fcc platinum | LDA | volume per atom: 14.8 Å3/atom [measured: volume 15.08 Å³/atom (diffraction)]
W2Ta2S3Te3Se2 [P3m1] | rVV10 | volume per atom: 22.9 Å3/atom